Computed values

- Cs3KLi2P2 [No. 6]: GGA-PBEsol formation enthalpy -0.37 eV/atom
- In4GaAs5 [Imm2], on the lattice of In4GaP5: r²SCAN nearest-neighbor distance averaged over all atoms 2.483 Å, ⟨d⟩ from the As site to its 4 NNs 2.520 Å
- CoSn [No. 11]: optPBE-vdW volume per atom 16.6 Å³/atom
- LaAuO3 [No. 40]: GGA-PBEsol (remark: without LO-TO splitting) highest Γ-point phonon frequency 644 cm⁻¹
- eta-AuSn4 [No. 68], (001) plane strained biaxially by +0.8%: GGA-PBEsol lowest zone-center optical phonon frequency (negative if imaginary) 31.61 cm⁻¹
- NbIrPb [No. 216]: PBE0+SOC computed E_gap 1.89 eV
- RhNiAl2 [No. 8]: MACE-MPA-0 (machine-learned potential) (remark: without LO-TO splitting) highest Γ-point phonon frequency 330 cm⁻¹
- stannite Cu2ZnSiTe4 [I-42m], +2.4% biaxial strain in the (100) plane: BEEF-vdW volume per atom 28.6 Å³/atom
- ZrSn2S3Se3 [No. 156], +0.75% [11-20] uniaxial strain: PET-MAD-S 1.6+D3(BJ) (machine-learned potential) E_strained − E_unstrained 0.321 meV atom⁻¹, tension-positive uniaxial stress 0.734 GPa
- ordered Mg0.5Zn0.5Se [No. 115], (001) plane strained biaxially by +2.25%: mBEEF volume per atom 25.1 Å³/atom
- TaCoCu4 [F-43m], on the lattice of TaIrCu4: PET-OMat-S (machine-learned potential) lowest zone-center optical phonon frequency (negative if imaginary) 76.10 cm⁻¹
- LiLaS2 [No. 164]: r²SCAN computed smallest direct gap 2.729 eV
- LaTiPt2Al [No. 119]: MACE-MPA-0 (machine-learned potential) (remark: without LO-TO splitting) highest Γ-point phonon frequency 277 cm⁻¹
- 1T-HfSe2 [No. 164], (0001) plane strained biaxially by +1.5%: HSE06+D3(BJ) computed smallest direct gap 2.153 eV [measured: unstrained HfSe2 (1T, P-3m1): smallest direct gap = 2.02 eV (reflectivity)]
- BaPtWO6 [No. 149]: MS1 formation enthalpy -1.90 eV/atom
- LaPtSbO6 [No. 149], +1.6% biaxial strain in (0001), no Poisson relaxation: r²SCAN lowest zone-center optical phonon frequency (negative if imaginary) 111.3 cm⁻¹, average high-frequency dielectric constant 4.588, long-wavelength refractive index n∞ averaged over polarisation directions 2.142, birefringence Δn (ne − no) -0.245
- Eu2PdPtGe6 [Amm2]: MACE-MPA-0 (machine-learned potential) lowest zone-center optical phonon frequency (negative if imaginary) 57.80 cm⁻¹
- Sc3BiSeTe5 [No. 8], (100) plane strained biaxially by +2%: optB88-vdW computed E_gap 0.66 eV
- Sr2Mn2SnGe [Imma]: HSE (remark: not the ground state) magnetic moment 1.62 μB/atom
- Ti3InB [No. 221]: WC average DOS within approximately ±0.2 eV of the Fermi level 0.727 states/eV per atom
- RbCdAs [No. 129], using the KCdAs cell parameters: MGGAC computed smallest direct gap 1.373 eV
- Ru2AgNi [No. 99]: GGA-PBEsol Debye temperature ΘD from the average sound velocity 416.6 K
- NbIrAgPt [No. 47], using the NbIrRhPt cell parameters: HSE average DOS within approximately ±0.2 eV of the Fermi level 0.723 states/eV per atom, mean carrier speed at the Fermi energy 3.954 10⁵ m/s
- Mg2Sc2Cu3 [No. 166]: PET-MAD-S 1.6 (machine-learned potential) (remark: without LO-TO splitting) highest Γ-point phonon frequency 311 cm⁻¹
- CsCaP [P4/nmm]: r2SCAN+D4 volume per atom 34.6 Å³/atom
- Sc2SnTe [No. 160]: HISS average DOS within approximately ±0.2 eV of the Fermi level 0.119 states/eV per atom
- ordered Sn0.25Ge0.75Se2 [No. 81]: evGW0@r2SCAN computed E_gap 2.61 eV
- Y3Ru2Ni [P4/mmm]: r2SCAN+rVV10 volume per atom 19.2 Å³/atom
- PdInSn [No. 216]: AM05 volume per atom 21.8 Å³/atom
- Co3AlNi2 [P3m1]: PET-OMat-S (machine-learned potential) formation enthalpy -0.07 eV/atom
- HgCd3Se3Te [No. 156]: Stillinger-Weber (force field) volume per atom 29.1 Å³/atom
- Ag2HgGeSe2Te2 [Fmm2], +3% uniaxial strain along [100], other dimensions held: HSE computed smallest direct gap 0.464 eV, E_strained − E_unstrained 4.851 meV atom⁻¹, tension-positive uniaxial stress 1.653 GPa